Calculated properties

Q: What does rev-vdW-DF2 give for a two-dimensional (2D) nanosheet of SnAs2Se4?
A: The ⟨d_NN⟩ is 2.707 angstrom, the out-of-plane distance between the outermost atoms is 10.38 angstrom, the a is 3.880 angstrom and the mean As-site bond distance (CN = 6) is 2.747 angstrom.

Task: estimate the PBEsol result for CuIn2Te4 [I-4] (+2% biaxial strain in the (100) plane, other dimensions held).
Answer: ⟨d_NN⟩ 2.632 angstrom, d_min(In–first shell) 2.812 angstrom and longest center-to-vertex distance in the In coordination polyhedron 2.825 angstrom

Q: What does PBEsol give for Li8PbO6 [R-3] (in the unit cell of Li8VO6)?
A: The ⟨d_NN⟩ is 1.847 angstrom and the mean Pb-site bond distance (CN = 6) is 2.135 angstrom.

Task: estimate the PBEsol result for CoPdNi2Ge4 [Pm] (uniaxial ε_[100] = +1.5%, ε_⊥ = 0).
Answer: ⟨d_NN⟩ 2.357 angstrom, d_min(Pd–first shell) 2.419 angstrom and longest center-to-vertex distance in the Pd coordination polyhedron 2.901 angstrom

Q: What does PBEsol give for chalcopyrite ZnSiP2 [I-42d] (in the unit cell of ZnGeP2)?
A: The ⟨d_NN⟩ is 2.315 angstrom and the mean Si-site bond distance (CN = 4) is 2.290 angstrom.

Task: estimate the PBEsol result for PtBi [P63/mmc] (on the lattice of MnBi).
Answer: ⟨d_NN⟩ 2.816 angstrom and mean Pt-site bond distance (CN = 8) 2.817 angstrom

Q: What does r2SCAN give for SrSe [Fm-3m] (in the unit cell of SrS)?
A: The ⟨d_NN⟩ is 3.024 angstrom and the mean Se-site bond distance (CN = 6) is 3.024 angstrom.

Q: What does r2SCAN give for ordered In0.75Al0.25N [Pc] (under biaxial strain of +2% in the (001) plane, other dimensions fixed)?
A: The ⟨d_NN⟩ is 2.046 angstrom, the d_min(In–first shell) is 2.146 angstrom and the longest center-to-vertex distance in the In coordination polyhedron is 2.260 angstrom.

Q: What does PBE give for a two-dimensional (2D) nanosheet of GeSe (uniaxially strained in-plane by +0.8%, normal to a shortest lattice vector)?
A: The ⟨d_NN⟩ is 2.564 angstrom, the out-of-plane distance between the outermost atoms is 1.440 angstrom, the d_min(Se–first shell) is 2.564 angstrom, the longest center-to-vertex distance in the Se coordination polyhedron is 2.573 angstrom and the in-plane lateral strain is -0.162 %.

Task: estimate the PBEsol result for MoIrCoNi [Pmmm] ([100], [001] shear strain component = +3%).
Answer: ⟨d_NN⟩ 2.569 angstrom, d_min(Ir–first shell) 2.569 angstrom and longest center-to-vertex distance in the Ir coordination polyhedron 2.649 angstrom

Q: What does PBEsol give for LaMnSi2 [Cmcm] (under biaxial strain of -3% in the (100) plane, other dimensions fixed)?
A: The ⟨d_NN⟩ is 2.484 angstrom, the d_min(La–first shell) is 3.035 angstrom and the longest center-to-vertex distance in the La coordination polyhedron is 3.265 angstrom.

Task: estimate the PBE result for Ag3Cu2In [P-6m2] (+3% biaxial strain in the (0001) plane, other dimensions held).
Answer: ⟨d_NN⟩ 2.797 angstrom, d_min(In–first shell) 2.816 angstrom and longest center-to-vertex distance in the In coordination polyhedron 3.055 angstrom

Q: What does r2SCAN give for Ba2LaNbO6 [C2/m] (+1.5% biaxial strain in the (010) plane, other dimensions held)?
A: The ⟨d_NN⟩ is 2.204 angstrom, the d_min(La–first shell) is 2.403 angstrom and the longest center-to-vertex distance in the La coordination polyhedron is 2.429 angstrom.

Q: What does PBEsol give for ordered InSe0.75S0.25 [Pm-3m] (uniaxial ε_[111] = +3%, ε_⊥ = 0)?
A: The ⟨d_NN⟩ is 2.911 angstrom, the d_min(S–first shell) is 2.911 angstrom and the longest center-to-vertex distance in the S coordination polyhedron is 2.911 angstrom.

Q: What does PBEsol give for LuAlP2 [P3m1] (in the unit cell of ScAlP2)?
A: The ⟨d_NN⟩ is 2.388 angstrom and the mean Lu-site bond distance (CN = 4) is 2.553 angstrom.

Task: estimate the PBEsol result for GeTeO4 [Cmmm] (on the lattice of SnTeO4).
Answer: ⟨d_NN⟩ 2.048 angstrom and mean Ge-site bond distance (CN = 6) 2.031 angstrom

Q: What does PBEsol give for ordered W0.75Mo0.25O3 [P4mm] (under biaxial strain of +2% in the (001) plane, other dimensions fixed)?
A: The ⟨d_NN⟩ is 1.846 angstrom, the d_min(W–first shell) is 1.759 angstrom and the longest center-to-vertex distance in the W coordination polyhedron is 1.934 angstrom.

Task: estimate the PBE result for InGa2Al2As5 [Imm2] (in the unit cell of InGa2Al2Sb5).
Answer: ⟨d_NN⟩ 2.691 angstrom and mean As-site bond distance (CN = 4) 2.731 angstrom

Q: What does PBEsol give for Ti2CuZnSi4 [P-4m2] (+3.6% biaxial strain in the (110) plane, other dimensions held)?
A: The ⟨d_NN⟩ is 2.544 angstrom, the d_min(Cu–first shell) is 2.521 angstrom and the longest center-to-vertex distance in the Cu coordination polyhedron is 2.612 angstrom.

Task: estimate the PBEsol result for a two-dimensional (2D) nanosheet of PbS (in the unit cell of PbSe).
Answer: ⟨d_NN⟩ 2.633 angstrom, out-of-plane distance between the outermost atoms 2.697 angstrom and mean S-site bond distance (CN = 5) 2.973 angstrom

Task: estimate the PBEsol result for ordered Cd0.5Hg0.5S [P-4m2] (under biaxial strain of -2.25% in the (001) plane, other dimensions fixed).
Answer: ⟨d_NN⟩ 2.494 angstrom, d_min(Cd–first shell) 2.489 angstrom and longest center-to-vertex distance in the Cd coordination polyhedron 2.489 angstrom

Q: What does r2SCAN give for GeSc2Se2Te2 [I-4m2] (-3.6% biaxial strain in the (001) plane, other dimensions held)?
A: The ⟨d_NN⟩ is 2.748 angstrom, the d_min(Ge–first shell) is 2.788 angstrom and the longest center-to-vertex distance in the Ge coordination polyhedron is 2.800 angstrom.

Q: What does LDA give for YNbO4 [P-4m2] (at 1.5 GPa) (remark: doubtful)?
A: The ⟨d_NN⟩ is 2.066 angstrom and the d_min(O–first shell) is 1.992 angstrom.

Task: estimate the PBE result for AgCo3 [Pm-3m] (on the lattice of RhCo3).
Answer: ⟨d_NN⟩ 2.562 angstrom and mean Ag-site bond distance (CN = 12) 2.562 angstrom

Task: estimate the PBEsol result for Mn2CoAu [P4/mmm] ([110], [001] shear strain component = +5.4%) (remark: not the ground state).
Answer: ⟨d_NN⟩ 2.492 angstrom, d_min(Co–first shell) 2.437 angstrom and longest center-to-vertex distance in the Co coordination polyhedron 2.562 angstrom

Task: estimate the PBEsol result for tetragonal WO3 [P4/ncc] (remark: doubtful).
Answer: ⟨d_NN⟩ 1.823 angstrom, unit-cell parameter c 7.882 angstrom and shortest W nearest-neighbor distance 1.748 angstrom
When it is measured, a = 5.288, c = 7.863 Å (diffraction).

Q: What does PBEsol give for NbMoAs2 [P-6m2] ([1-100], [11-20] shear strain component = +3.6%)?
A: The ⟨d_NN⟩ is 2.580 angstrom, the d_min(As–first shell) is 2.552 angstrom and the longest center-to-vertex distance in the As coordination polyhedron is 2.702 angstrom.

Task: estimate the r2SCAN result for rocksalt VO [Fm-3m] (in the unit cell of VN).
Answer: ⟨d_NN⟩ 2.053 angstrom and mean O-site bond distance (CN = 6) 2.053 angstrom

Q: What does PBE+D3(BJ) give for ordered In0.75Ga0.25Se [P3m1] (under biaxial strain of +2% in the (0001) plane, other dimensions fixed)?
A: The ⟨d_NN⟩ is 2.632 angstrom, the d_min(In–first shell) is 2.629 angstrom and the longest center-to-vertex distance in the In coordination polyhedron is 2.792 angstrom.

Q: What does PBE give for ordered Si0.5Ge0.5 [Pmna] ([100], [010] shear strain component = +1.5%)?
A: The ⟨d_NN⟩ is 2.404 angstrom, the d_min(Ge–first shell) is 2.432 angstrom and the longest center-to-vertex distance in the Ge coordination polyhedron is 2.484 angstrom.

Task: estimate the r2SCAN result for GaSc5N6 [P-6m2] (uniaxial ε_[0001] = +3%, ε_⊥ = 0).
Answer: ⟨d_NN⟩ 2.125 angstrom, d_min(N–first shell) 2.125 angstrom and longest center-to-vertex distance in the N coordination polyhedron 2.347 angstrom

Q: What does PBE give for Cs2Cd2Cl3I3 [P-4m2] (in the unit cell of Cs2Pb2Cl3I3)?
A: The ⟨d_NN⟩ is 3.209 angstrom and the mean Cd-site bond distance (CN = 6) is 3.060 angstrom.